PBE0 run on Ba3V4O13 [C2/c] finished: calculated energy gap = 5.46 eV
HSE06+D3 run on Heusler Ru₂VSi finished: spin moment of vanadium = 1.02 Bohr magnetons
BLYP run on orthorhombic potassium thioantimonate (remark: without LO-TO splitting) finished: maximum zone-center phonon frequency (no LO-TO splitting) = 342 cm⁻¹ [expt.: highest zone-centre phonon = 390 cm⁻¹ (powder, Raman)]
G0W0 and the Bethe-Salpeter equation, for the lowest exciton, which may be dark or indirect run on SrMgSnSe₄ [Fdd2], r2SCAN+rVV10 optimized structure (remark: only a floor, since the binding energy is only a ceiling) finished: calculated optical gap = 3.15 eV [expt.: SrMgSnSe4 (orthorhombic): band gap = 1.8 eV]
r²SCAN0 run on K₃Ta₂AsS₁₁ [Cc], with r2SCAN cell and atomic positions finished: calculated lowest direct bandgap = 3.73 eV [expt.: optical gap = 2.21 eV (powder, electronic absorption spectroscopy)]
r²SCAN0 run on Ruddlesden–Popper Sr₃Ti₂O₇ [I4/mmm] finished: calculated lowest direct bandgap = 4.85 eV
DFT (PBE) run on tetragonal ADA (ammonium dihydrogen arsenate) finished: a = 7.555 Å, unit-cell parameter c = 8.425 Å [expt.: a = 7.7, c = 7.716 Å (tetragonal, paraelectric, 293 K)]
QSGW run on Ba₂ZrS₄ [I4/mmm], r2SCAN+rVV10 optimized structure finished: calculated energy gap = 2.04 eV
r²SCAN+D3 run on senarmontite (antimony trioxide) finished: volume per atom = 17.2 Å^3/atom [expt.: volume = 17.10 Å³/atom (diffraction)]
hybrid DFT (HSE06) run on CaMg₂Bi₂ [P3̄m1], r2SCAN+rVV10 optimized structure finished: calculated energy gap = 1.12 eV
vdW-DF3-opt2 run on delafossite copper indium oxide finished: volume per atom = 13.9 Å^3/atom [expt.: volume = 13.60 Å³/atom (diffraction)]
BLYP run on orthorhombic potassium cyanide [Pmmn] finished: calculated lowest direct bandgap = 5.60 eV